{"compound": "InAl3P2As2", "space_group": "Amm2", "system": "+1.2% uniaxial strain along [100]", "method": "r2SCAN", "remark": "without LO-TO splitting", "highest phonon wavenumber at q = 0 (without LO–TO splitting) [cm^-1]": 401}
{"compound": "InTiF₅", "space_group": "Imm2, no. 44", "method": "PBEsol", "remark": "without LO-TO splitting", "highest phonon wavenumber at q = 0 (without LO–TO splitting) [cm^-1]": 588}
{"compound": "Rb3YI6", "space_group": "R-3", "method": "PET-MAD-S 1.6 (machine-learned potential)", "remark": "without LO-TO splitting", "highest phonon wavenumber at q = 0 (without LO–TO splitting) [cm^-1]": 149}
{"compound": "TlSiS3", "space_group": "P-31m", "system": "+0.5% biaxial strain in the (0001) plane", "method": "rVV10", "remark": "without LO-TO splitting", "highest phonon wavenumber at q = 0 (without LO–TO splitting) [cm^-1]": 488}
{"compound": "CuAu-ordered CuInS₂", "space_group": "P-4m2, no. 115", "method": "PET-OMat-S+D3(BJ) (machine-learned potential)", "remark": "without LO-TO splitting", "highest phonon wavenumber at q = 0 (without LO–TO splitting) [cm^-1]": 306, "experimental value": "CuInS2 (I-42d): highest zone-centre phonon 328 cm⁻¹ (infrared spectroscopy)"}
{"compound": "NaBaAgPbSe4", "space_group": "I-4", "method": "PBEsol", "remark": "without LO-TO splitting", "highest phonon wavenumber at q = 0 (without LO–TO splitting) [cm^-1]": 200}
{"compound": "thortveitite-type In₂Si₂O₇", "system": "+1% uniaxial deformation along [001]", "method": "PET-MAD-S 1.6 (machine-learned potential)", "remark": "without LO-TO splitting", "highest phonon wavenumber at q = 0 (without LO–TO splitting) [cm^-1]": 1119, "experimental value": "unstrained In2Si2O7 (C2/m): highest zone-centre phonon 1175 cm⁻¹ (infrared spectroscopy)"}
{"compound": "NaYRuH6", "space_group": "F-43m", "system": "-2.4% biaxial strain in the (111) plane, other dimensions held", "method": "r2SCAN", "remark": "without LO-TO splitting", "highest phonon wavenumber at q = 0 (without LO–TO splitting) [cm^-1]": 1915}
{"compound": "NbAuAl₂", "space_group": "P4/mmm, no. 123", "system": "under biaxial strain of -1% in the (100) plane", "method": "PBEsol", "remark": "without LO-TO splitting", "highest phonon wavenumber at q = 0 (without LO–TO splitting) [cm^-1]": 340}
{"compound": "Sr2AgAs", "space_group": "Fm-3m", "method": "PBEsol", "remark": "without LO-TO splitting", "highest phonon wavenumber at q = 0 (without LO–TO splitting) [cm^-1]": 125}
{"compound": "Fe7Pt", "space_group": "Im-3m", "method": "SevenNet-0 (machine-learned potential)", "remark": "without LO-TO splitting", "highest phonon wavenumber at q = 0 (without LO–TO splitting) [cm^-1]": 253}
{"compound": "SrAg₆F₈", "space_group": "R-3, no. 148", "method": "PBEsol", "remark": "doubtful: it relaxed to a cell whose proportions differ from the given one's by over 8%; without LO-TO splitting", "highest phonon wavenumber at q = 0 (without LO–TO splitting) [cm^-1]": 355}
{"compound": "Sn₂TiTe₆", "space_group": "C2/m, no. 12", "method": "r²SCAN+rVV10", "remark": "without LO-TO splitting", "highest phonon wavenumber at q = 0 (without LO–TO splitting) [cm^-1]": 229}
{"compound": "cubic perovskite BaMoO₃", "space_group": "Pm-3m, no. 221", "system": "-1% uniaxial deformation along [111]", "method": "HSE06", "remark": "without LO-TO splitting", "highest phonon wavenumber at q = 0 (without LO–TO splitting) [cm^-1]": 551}
{"compound": "CaMg2Pt3", "space_group": "P4/mmm", "system": "on the lattice of CaMg2Au3", "method": "r2SCAN", "remark": "without LO-TO splitting", "highest phonon wavenumber at q = 0 (without LO–TO splitting) [cm^-1]": 255}
{"compound": "CsKPdH₂", "space_group": "I4mm, no. 107", "method": "LDA", "remark": "without LO-TO splitting", "highest phonon wavenumber at q = 0 (without LO–TO splitting) [cm^-1]": 1783}
{"compound": "zinc-blende ZnSe", "space_group": "F-43m, no. 216", "system": "+0.75% uniaxial deformation along [110]", "method": "LDA+U", "remark": "without LO-TO splitting", "highest phonon wavenumber at q = 0 (without LO–TO splitting) [cm^-1]": 219, "experimental value": "unstrained ZnSe (zinc blende, F-43m): highest zone-centre phonon 205 cm⁻¹ (powder, 300 K, Raman scattering)"}
{"compound": "BaPtInSn₂", "space_group": "Imm2, no. 44", "system": "under biaxial strain of -0.8% in the (001) plane", "method": "r2SCAN", "remark": "without LO-TO splitting", "highest phonon wavenumber at q = 0 (without LO–TO splitting) [cm^-1]": 173}
{"compound": "Ti₂ZrVGe₂", "space_group": "P-4m2, no. 115", "system": "-1.5% (001) biaxial strain, out-of-plane dimension fixed", "method": "HSE06", "remark": "without LO-TO splitting", "highest phonon wavenumber at q = 0 (without LO–TO splitting) [cm^-1]": 360}
{"compound": "Pt₃AuAl₈", "space_group": "Pm-3m, no. 221", "method": "r2SCAN", "remark": "without LO-TO splitting", "highest phonon wavenumber at q = 0 (without LO–TO splitting) [cm^-1]": 330}
{"compound": "Cd3Sn2Te5", "space_group": "C2/m", "method": "r2SCAN", "remark": "without LO-TO splitting", "highest phonon wavenumber at q = 0 (without LO–TO splitting) [cm^-1]": 118}
{"compound": "MoCo₃", "space_group": "P6₃/mmc, no. 194", "system": "keeping the MoRh₃ lattice", "method": "PET-OMat-S (machine-learned potential)", "remark": "without LO-TO splitting", "highest phonon wavenumber at q = 0 (without LO–TO splitting) [cm^-1]": 175}
{"compound": "ScAsS₃Se", "space_group": "P1, no. 1", "system": "keeping the GaAsS₃Se lattice", "method": "r2SCAN", "remark": "without LO-TO splitting", "highest phonon wavenumber at q = 0 (without LO–TO splitting) [cm^-1]": 400}
{"compound": "MgHg₅Se₄Te₂", "space_group": "P3m1, no. 156", "system": "keeping the MgCd₅Se₄Te₂ lattice", "method": "PET-OMat-S (machine-learned potential)", "remark": "without LO-TO splitting", "highest phonon wavenumber at q = 0 (without LO–TO splitting) [cm^-1]": 243}